Within PBE+U, orthorhombic Na2Co2Si2O7 (space group Ama2) is found to have a formation energy of -2.4 eV/atom.

Within LDA (VWN), tetragonal RuNi3Si8 (space group P4/mmm) (remark: doubtful) is found to have a DOS near EF (about ±0.4 eV) of 0.251 states/eV per atom.

Within CHGNet 0.3.0 (machine-learned potential), tetragonal PdNi3 (space group P4/mmm) ([110] axis strained uniaxially by -2.4%) is found to have an average volume per atom of 12 Å^3/atom.

Within HSE06@PBE, alpha-quartz BeF2 (space group P3121) (+1.5% biaxial strain in the (0001) plane) is found to have a calculated electronic band gap of 10.6 eV.

tetragonal BaAl2SnO6 (space group P4/mmm) was studied in MACE-MPA-0 (machine-learned potential), where its G_VRH equals 36.87 GPa, its modulus of elasticity (Hill average) equals 102.9 GPa, its C11 equals 193.6 GPa, its C12 equals 177.6 GPa, its C13 equals 112.8 GPa and its C33 equals 280.3 GPa.

Within DFT-r2SCAN, hcp Co (space group P63/mmc) is found to have a DOS near EF (about ±0.2 eV) of 0.746 states/eV per atom, an average electron speed at the Fermi level of 4.120 10⁵ m/s, a degree of spin polarisation around EF of -68.82 % and a maximum spin magnetic moment on a single atom of 1.911 Bohr magnetons. In the lab, Co (P63/mmc) shows an ordered moment of 1.72 μB (for Co, 0 K, neutron diffraction).

Within DFT-PBE, monoclinic MnFeGa2F10 (space group C2/m) (+3% isotropic strain within the (001) plane) is found to have a net spin moment of 0.6 μB per atom.

Within SevenNet-l3i5 (machine-learned potential), beta-MnO2 is found to have an average volume per atom of 10 Å^3/atom. As measured, it has a volume of 9.21 Å³/atom (diffraction).

Within DFT-PBEsol, Ti2NiZn (space group P4/mmm) is found to have an average volume per atom of 14 Å^3/atom.

Within WC, a freestanding sheet of In2GaSe3 (uniaxial strain of -0.5% parallel to the shortest primitive vector) is found to have a hole effective mass (harmonic mean over directions) of 3.110 m0.

cubic ordered Si0.5Sn0.5 (space group Pm-3m) was studied in SevenNet-l3i5 (machine-learned potential), where its ΔE relative to Pmma equals 315.1 meV atom⁻¹.

Within PET-OMat-S (machine-learned potential), monoclinic Pt2Ni2GeSi3 (space group Pm) (-1.6% isotropic strain within the (100) plane) is found to have an average volume per atom of 14 Å^3/atom.

orthorhombic VW (space group Cmmm) was studied in DFT-PBEsol, where its DOS near EF (about ±0.2 eV) equals 0.877 states/eV per atom and its average electron speed at the Fermi level equals 5.058 10⁵ m/s.

Within MACE-MPA-0+D3(BJ) (machine-learned potential), monoclinic ordered Sn0.5Si0.5O2 (space group P21) (+3% isotropic strain within the (001) plane) is found to have a strain energy per atom of 3.824 meV atom⁻¹ and a mean biaxial stress (tension positive) of 1.190 GPa.

tetragonal ordered Hf0.75Ti0.25S2 (space group P-4m2) was studied in DFT-PBE, where its average volume per atom equals 20 Å^3/atom.

Within DFT-PBEsol, a freestanding sheet of WMoS2Se2 (biaxially strained in plane by -0.8%) is found to have a strain energy per atom of 2.133 meV atom⁻¹ and an average in-plane stress (tensile positive) of -1.319 N/m.

orthorhombic KLaTi2O6 (space group Amm2) was studied in DFT-PBE (remark: doubtful), where its hole effective mass (harmonic mean over directions) equals 1.281 m0.

Within SevenNet-0 (machine-learned potential), tetragonal CuAgIn5Sn (space group P4mm) (at 1 gigapascals) is found to have an average volume per atom of 23 Å^3/atom.

cubic LiAlNi4Se8 (space group F-43m) was studied in DFT-PBEsol, where its average volume per atom equals 19 Å^3/atom.

Within WC, a freestanding sheet of Cu2WS4 is found to have an electron affinity χ of 4.1 eV.

Within DFT-PBE, Dy2Fe3B6 (space group Cmmm) is found to have an average volume per atom of 11 Å^3/atom.

Within DFT (LDA), hexagonal Co2Si (space group P63/mmc) is found to have a formation energy of -0.5 eV/atom. Measurements on Co2Si (Pnma) find a formation enthalpy of -114 kJ/mol (298 K).

Within DFT-r2SCAN, hexagonal Y2AlP3 (space group P-6m2) is found to have a DOS near EF (about ±0.2 eV) of 0.164 states/eV per atom.

Within MACE-MPA-0 (machine-learned potential), trigonal Sn3ZnS4 (space group P3m1) (remark: without LO-TO splitting) is found to have a highest Γ-point phonon frequency of 298 cm-1.

tetragonal BaSrZr2O6 (space group P4/mmm) was studied in TPSS, where its calculated electronic band gap equals 3.4 eV.

monoclinic Zn2Hg2Se3Te (space group Pm) (at 2 gigapascals) was studied in DFT-PBEsol, where its average volume per atom equals 26 Å^3/atom.

Within DFT (LDA), TaHf2C3 (space group Immm) is found to have a DOS near EF (about ±0.2 eV) of 0.237 states/eV per atom.

trigonal MnNbAs2 (space group P-3m1) (-1% isotropic strain within the (0001) plane) was studied in DFT-PBEsol, where its DOS near EF (about ±0.2 eV) equals 0.561 states/eV per atom, its average electron speed at the Fermi level equals 3.010 10⁵ m/s, its degree of spin polarisation around EF equals -16.70 %, its maximum spin magnetic moment on a single atom equals 2.156 Bohr magnetons, its strain energy per atom equals 1.481 meV atom⁻¹ and its mean biaxial stress (tension positive) equals -1.400 GPa.

thiospinel FeCr2S4 (at 10 gigapascals) was studied in DFT-PBEsol (remark: doubtful: the average over energy may be far from the value at the Fermi level itself, and can even change the other way), where its DOS near EF (about ±0.4 eV) equals 0.546 states/eV per atom and its degree of spin polarisation around EF equals 71.44 %.

Within PET-OMat-S (machine-learned potential), rhombohedral Hf7CN6 (space group R-3m) (+1% isotropic strain within the (0001) plane) is found to have a strain energy per atom of 3.140 meV atom⁻¹ and a mean biaxial stress (tension positive) of 4.262 GPa.

hexagonal AlN (space group P-6m2) was studied in vdW-DF-C09, where its G_VRH equals 34.82 GPa, its modulus of elasticity (Hill average) equals 95.24 GPa, its C11 equals 349.8 GPa, its C12 equals 319.3 GPa and its C13 equals 43.03 GPa. Experimentally, AlN (P63mc) has a shear modulus of 131 GPa. Experimentally, AlN (hexagonal, P63mc) has a Young's modulus of 350 GPa (ceramic, approximate).

Within DFT-r2SCAN, orthorhombic HfSi2O6 (space group C222) is found to have a me* of 0.56 m0.